formula, symmetry, functional, average volume per atom [Å3/atom], observed
half-Heusler ScAuSn, F-43m, PET-OMat-S (machine-learned potential), 23.0, volume 22.04 Å³/atom (diffraction)
TiNbAl6, C2/m, PBEsol, 15.6, -